Computed values

intermetallic Ta3Al3Bi4 in C2/m, No. 12; r2SCAN+rVV10; heat of formation: -0.10 eV/atom
GeRuO3 in C2/c, No. 15; DFT-r2SCAN; net spin moment: 0.00 μB per atom
Cs3FeI3Br2F in Pc, No. 7; r2SCAN+U; density ρ: 4.01 g/cc
SrMn2ScAsO3 in I4mm, No. 107; DFT-r2SCAN; net spin moment: 0.00 μB per atom
kravtsovite (PdAg2S); r2SCAN+rVV10; heat of formation: -0.20 eV/atom
Ca2SiO4 in P4/mmm, No. 123, (001) face; DFT-r2SCAN; surface energy σ: 0.89 J/m²
Mo4Ir5Ge (molybdenum iridium germanide) in Pmma, No. 51; DFT-r2SCAN; net spin moment: 0.00 μB per atom
MgCrF7 (magnesium chromium fluoride) in Imma, No. 74; r2SCAN+U (remark: the magnetic order is undecided); maximum local magnetic moment: 0.86 μB; magnetization: 0.09 T; energy by which FM order is favored over the best competing order: 0.0 meV per magnetic atom
CaPb2 in R-3m; r2SCAN+rVV10; calculated band-gap energy: 0.00 eV
HSi2O3F3 in P3, No. 143; DFT-r2SCAN; net spin moment: 0.00 μB per atom
BAsF6 in P-1, No. 2; r2SCAN+rVV10; average volume per atom: 13.0 Å3/atom
intermetallic V6InSn in Amm2, No. 38, (011) face; DFT-r2SCAN; surface energy σ: 1.62 J/m²
SrAlSbO4 in Pnma, No. 62; DFT-r2SCAN; heat of formation: -2.66 eV/atom
NiAl2GeO6 in R3, along: 0 0 1; r2SCAN+U; theoretical tensile strength along c: 50.3 GPa; strain at ultimate tensile strength (UTS): 16 %
Ga4Ge3 in I4/mmm; DFT-r2SCAN; average volume per atom: 20.2 Å3/atom
FeGe2 in Cmce, double counting: fixed, bands: pbesol, kelvin: 600; PBEsol+DMFT at 600 K with a fixed double counting, paramagnetic; paramagnetic DMFT band gap: 0.0 eV; DFT+DMFT mass enhancement factor: 1.80; γ per formula unit (DMFT): 16.8 mJ/(mol K²); maximum persistent local moment μ_loc (one Cartesian component, paramagnetic DMFT): 0.80 μB; largest DMFT instantaneous local moment m_inst along the spin quantisation axis: 1.88 μB; vs measured: FeGe2 (I4/mcm): band gap 0 eV (metallic, no gap)